Relaxed structures from a DFT study of interstitial Pd in TeO2 (P41212)

They can include metastable forms and reference structures, such as a clean host or a free molecule. Learned potentials proposed many of the starting structures, and made any amorphous part.

A periodic cell (O32PdTe16, charge +3, atomic moments summing to 0.9 μB), relaxed in r2SCAN with forces of up to 0.12 eV/Å left:
49
Lattice="-9.6885 0 0 0 -9.6885 0 -4.8443 -4.8443 7.7035" pbc="T T T"
O -3.024 -6.136 0.45
O -7.957 -6.061 0.502
O -8.106 -1.309 0.545
O -3.12 -1.386 0.651
O -3.895 -3.87 1.276
O -4.17 -8.394 1.43
O -9 -8.473 1.462
O -9.103 -3.745 1.493
Pd -4.996 -2.284 1.531
Te -2.559 -7.176 2.01
Te -7.432 -7.144 1.956
Te -7.73 -2.426 1.997
Te -2.153 -2.256 2.085
O -6.062 -10.368 2.408
O -11.037 -5.55 2.517
O -6.175 -5.51 2.453
O -11.187 -10.215 2.701
O -3.804 -2.019 3.109
O -8.795 -11.496 3.386
O -3.758 -6.671 3.361
O -8.59 -6.642 3.381
Te -9.805 -5.046 3.847
Te -5 -5.037 3.843
Te -5.005 -9.661 3.852
Te -9.837 -9.695 4.008
O -6.54 -8.481 4.291
O -6.53 -3.619 4.323
O -11.411 -3.475 4.277
O -11.299 -8.354 4.54
O -5.428 -10.83 5.252
O -5.57 -6.096 5.305
O -10.402 -10.818 5.397
O -10.359 -5.94 5.407
Te -12.015 -12.218 5.78
Te -7.028 -12.207 5.757
Te -7.082 -7.419 5.824
Te -11.909 -7.304 5.989
O -8.386 -9.16 6.165
O -13.087 -4.217 6.348
O -13.122 -8.972 6.397
O -8.208 -4.126 6.365
O -10.749 -12.704 7.133
O -5.79 -12.674 7.113
O -5.938 -8.02 7.165
O -10.718 -7.87 7.412
Te -9.545 -14.213 7.613
Te -9.425 -9.845 7.584
Te -14.359 -9.656 7.63
Te -14.388 -14.312 7.668

A periodic cell (O32PdTe16, charge +1, atomic moments summing to 0.9 μB), relaxed in r2SCAN with forces of up to 0.13 eV/Å left:
49
Lattice="-9.6885 0 0 0 -9.6885 0 -4.8443 -4.8443 7.7035" pbc="T T T"
O -2.998 -6.107 0.422
O -2.859 -1.182 0.413
O -7.932 -6.024 0.46
O -8.069 -1.306 0.457
O -8.905 -8.468 1.349
O -3.929 -3.738 1.295
O -4.072 -8.467 1.389
O -9.17 -3.74 1.395
Te -7.706 -2.519 1.84
Te -7.393 -7.15 1.884
Te -2.509 -7.165 1.927
Pd -5.211 -2.198 1.885
Te -2.218 -2.176 1.91
O -10.855 -10.241 2.403
O -10.988 -5.559 2.477
O -6.152 -5.49 2.459
O -6.131 -10.168 2.607
O -3.505 -11.416 3.215
O -8.651 -11.551 3.315
O -8.563 -6.684 3.29
O -3.726 -6.672 3.284
Te -9.785 -5.045 3.826
Te -4.955 -5.006 3.821
Te -9.724 -9.792 3.884
Te -4.977 -9.559 3.943
O -11.329 -8.52 4.344
O -11.335 -3.688 4.326
O -6.469 -3.614 4.344
O -6.524 -8.378 4.35
O -10.305 -10.918 5.262
O -5.43 -10.785 5.317
O -10.274 -6.115 5.304
O -5.501 -6.053 5.302
Te -7.06 -12.222 5.749
Te -11.903 -12.303 5.753
Te -11.863 -7.427 5.79
Te -7.101 -7.344 5.841
O -8.331 -9.077 6.187
O -13.164 -4.208 6.244
O -13.219 -9.018 6.292
O -8.286 -4.144 6.258
O -5.874 -12.72 7.134
O -10.76 -12.863 7.153
O -10.748 -8.053 7.163
O -5.949 -8.015 7.151
Te -14.373 -14.364 7.618
Te -14.42 -9.703 7.552
Te -9.42 -9.686 7.61
Te -9.426 -14.4 7.659
